DFT results

compound  symmetry  system  measured  functional  remark  result
LiZnP  F-43m  at 4 GPa  LiZnP (F-43m) at ambient pressure: volume = 16.08 Å³/atom (diffraction)  PET-OMat-S (machine-learned potential)  -  volume 15.0 Å³/atom
L12 Ni3Ge  -  -  -  PBEsol  doubtful  resistivity at 300 K 36.7 μΩ cm
zinc-blende aluminium arsenide  F-43m  under 4 GPa  AlAs (F-43m) at ambient pressure: band gap = 2.2 eV (298 K)  HSE06  -  calculated band gap 2.04 eV
α-Ti  P63/mmc  -2.4% biaxial strain in the (0001) plane, other dimensions held  -  PBE  -  resistivity times mean free path, ρλ (along c) 9.575 10⁻¹⁶ Ω m²; energy relative to the unstrained cell 17.50 meV/atom; mean in-plane stress, positive in tension -6.880 GPa
B2 RuGa  Pm-3m  -  -  r2SCAN  without LO-TO splitting  highest zone-center phonon 221 cm-1
hcp elemental cadmium  -  -  C13 = 41 GPa (hexagonal, single crystal, 298 K), C33 = 51.1 GPa (hcp, single crystal, 298 K), C44 = 19 GPa (hcp (Mg type), single crystal), Poisson's ratio = 0.3 (polycrystal, 295 K), longitudinal speed of sound = 2780 m/s (293 K), transverse speed of sound = 1.5 km/s (293 K, isotropic solid)  PBEsol  -  elastic constant C13 36.41 GPa; elastic constant C33 48.77 GPa; elastic constant C44 12.07 GPa; Poisson's ratio (Hill average) 0.333; longitudinal speed of sound in a polycrystal 3.060 km/s; transverse speed of sound in a polycrystal 1.532 km/s
CsCl-type YAu  -  -  -  PBEsol  -  elastic constant C44 37.91 GPa; Poisson's ratio (Hill average) 0.341; longitudinal speed of sound in a polycrystal 3.656 km/s; transverse speed of sound in a polycrystal 1.795 km/s; elastic Debye temperature 213.2 K
HfAlCN  P3m1  -  -  PET-OMAD-S (machine-learned potential)  -  formation energy -0.44 eV/atom
MgO  Fm-3m  -  volume = 9.33 Å³/atom (diffraction)  LDA  -  volume 9.0 Å³/atom
MgZn2O3  I-4m2  +3% strain applied along the [001] axis  -  GLLB-SC  -  electron effective mass 0.32 m_e
rhombohedral lanthanum aluminum oxide  -  -  a = 3.79 Å (pseudo-cubic perovskite, single crystal, pseudo-cubic lattice parameter), density = 6.51 g/cm³ (rhombohedral perovskite)  PBEsol  -  lattice constant a 5.353 Å; lattice constant c 13.04 Å; density 6.583 g/cm³; mean distance to the nearest neighbour 2.016 Å; shortest distance from La to its first shell of neighbours 2.482 Å; longest distance from La to its first shell of neighbours 2.871 Å
TiIrAl  I4mm  -  -  MACE-MPA-0 (machine-learned potential)  -  volume 15.1 Å³/atom